Computed values

## strontium hafnate [Pm-3m], at 20 GPa
r2SCAN results
remark: doubtful
V/N: 13 Å3/atom

## Ca4AsI5 [I4/mmm]
PBE0@PBE results
calculated band gap Eg: 3.6 eV

## HfZrNbN3 (hafnium zirconium niobium nitride) [I4mm], -1% biaxial strain in the (110) plane
LDA results
remark: doubtful: the average over energy may be far from the value at the Fermi level itself, and can even change the other way
near-Fermi-level density of states (DOS, window half-width ≈ 0.2 eV): 0.326 states/eV per atom

## RhCuAl2 intermetallic [P2/m]
PBE results
min. optical phonon freq. at Γ (imag. as negative): 116.7 cm^-1

## Sc5AlN6 (scandium aluminum nitride) [C2/m], +1% biaxial strain in the (001) plane
PET-OMat-S (machine-learned potential) results
V/N: 11 Å3/atom

## ScCu2InO4 [C2/m], +3.6% biaxial strain in the (100) plane
SevenNet-0 (machine-learned potential) results
V/N: 14 Å3/atom

## Si3Ge2Sn [Imm2], -0.8% uniaxial strain along [100]
LDA results
calculated minimum direct band gap: 0.315 eV

## LaBiAl2O6 (lanthanum bismuth aluminum oxide) [I-42m], -0.75% uniaxial strain along [100]
r2SCAN results
strain energy: 0.661 meV per atom
uniaxial stress (tension positive): -2.413 GPa

## Cu2V3S6Te [P-62m]
LDA results
near-Fermi-level density of states (DOS, window half-width ≈ 0.4 eV): 0.424 states/eV per atom

## CoNi3Si8 [Pm-3m], +0.8% biaxial strain in the (110) plane
PBEsol results
remark: doubtful
near-Fermi-level density of states (DOS, window half-width ≈ 0.4 eV): 0.178 states/eV per atom

## MgZn2O3 (magnesium zinc oxide) [Imm2], +2.4% uniaxial strain along [001]
PBEsol results
remark: doubtful; without LO-TO splitting
top zone-centre optical mode: 532 cm^-1

## MnTiO3 [R3c], -1.5% biaxial strain in the (0001) plane
PBEsol results
magnetic moment per atom: 0.0 Bohr magnetons per atom

## Hf4CN3 [Pmmm], +2.4% uniaxial strain along [001]
PBE results
near-Fermi-level density of states (DOS, window half-width ≈ 0.2 eV): 0.288 states/eV per atom
uniaxial stress (tension positive): 8.917 GPa

## LiTaO3 [P21/c]
PBEsol results
D_calc: 6.514 g cm⁻³
average nearest-neighbor distance: 1.914 Å
unit-cell parameter a: 6.213 Å
lattice parameter b: 8.218 Å
lattice constant c: 9.422 Å
conventional unit cell angle β: 90.13 degrees
measured: LiTaO3 (trigonal, R3c): density 7.45 g/cm³ (single crystal, 298 K)

## SbB5N6 [P-6m2]
LDA results
near-Fermi-level density of states (DOS, window half-width ≈ 0.4 eV): 0.145 states/eV per atom

## MoRu3 intermetallic [Pm-3m]
PET-OMat-S (machine-learned potential) results
V/N: 14 Å3/atom

## ordered CuIn0.5Al0.5O2 [C2/m], +0.5% uniaxial strain along [100]
PBEsol results
remark: doubtful
average strain perpendicular to the loading direction: -0.166 %

## mixed-valence perovskite CsAuBr3
revPBE results
calculated minimum direct band gap: 0.630 eV
measured: optical gap 1.6 eV (distorted perovskite, optical reflectivity)

## ordered Sn0.5Ge0.5 [F-43m], at 6 GPa
PBE results
unit-cell parameter a: 6.001 Å
D_calc: 5.882 g cm⁻³
average nearest-neighbor distance: 2.598 Å
minimum first-shell coordination distance d_min of Sn: 2.598 Å
maximum distance from Sn to its first-shell neighbors: 2.598 Å
volume strain εV: -9.797 %

## rocksalt rubidium fluoride
RPBE results
relative energy E_rel (reference: Pm-3m structure): -124.0 meV per atom

## TiW intermetallic [Cmmm], +2% biaxial strain in the (001) plane
PBEsol results
V/N: 16 Å3/atom

## HfNF [F-43m]
PBE results
conduction-band effective mass: 1.15 mₑ

## Cs2RbYF6 (cesium rubidium yttrium fluoride) [Fm-3m]
PBE results
V/N: 24 Å3/atom
measured: volume 22.29 Å³/atom (diffraction)

## AuMnSn intermetallic [F-43m]
PBEsol results
magnetic moment per atom: 1.4 Bohr magnetons per atom
measured: saturation moment per atom 1.267 μB (saturation magnetisation)

## Nb2TaN3 [P-6m2]
r2SCAN results
D_calc: 10.43 g cm⁻³
average nearest-neighbor distance: 2.227 Å
unit-cell parameter a: 2.948 Å
lattice constant c: 17.29 Å
average Ta-site bond length (6 nearest neighbors): 2.228 Å

## ordered Mg0.5Zn0.5O [R3m], +0.8% biaxial strain in the (0001) plane
PBEsol results
min. optical phonon freq. at Γ (imag. as negative): 118.8 cm^-1
relative permittivity εr (electronic contribution, averaged over directions): 3.894

## Na6CS [P-6m2]
PBEsol results
near-Fermi-level density of states (DOS, window half-width ≈ 0.2 eV): 0.225 states/eV per atom

## TiNbCN [P4/mmm]
MACE-MPA-0 (machine-learned potential) results
incompressibility: 295 GPa

## SnPtS4 (tin platinum sulfide), 2D form
PBEsol results
hole conductivity effective mass (directional harmonic mean): 0.477 mₑ

## PbGePBr [Pmn21]
rev-vdW-DF2 results
unit-cell parameter a: 3.870 Å
lattice parameter b: 11.46 Å
lattice constant c: 4.619 Å
D_calc: 6.335 g cm⁻³
average nearest-neighbor distance: 2.655 Å
minimum first-shell coordination distance d_min of P: 2.390 Å

## FeIr intermetallic [R-3m], +3% biaxial strain in the (0001) plane, other dimensions held
PBEsol results
remark: doubtful: the average over energy may be far from the value at the Fermi level itself, and can even change the other way
near-Fermi-level density of states (DOS, window half-width ≈ 0.4 eV): 0.958 states/eV per atom

## antimony trioxide [P-3m1]
PBEsol results
V/N: 14 Å3/atom
measured: Sb2O3 (Fd-3m): volume 17.10 Å³/atom (diffraction)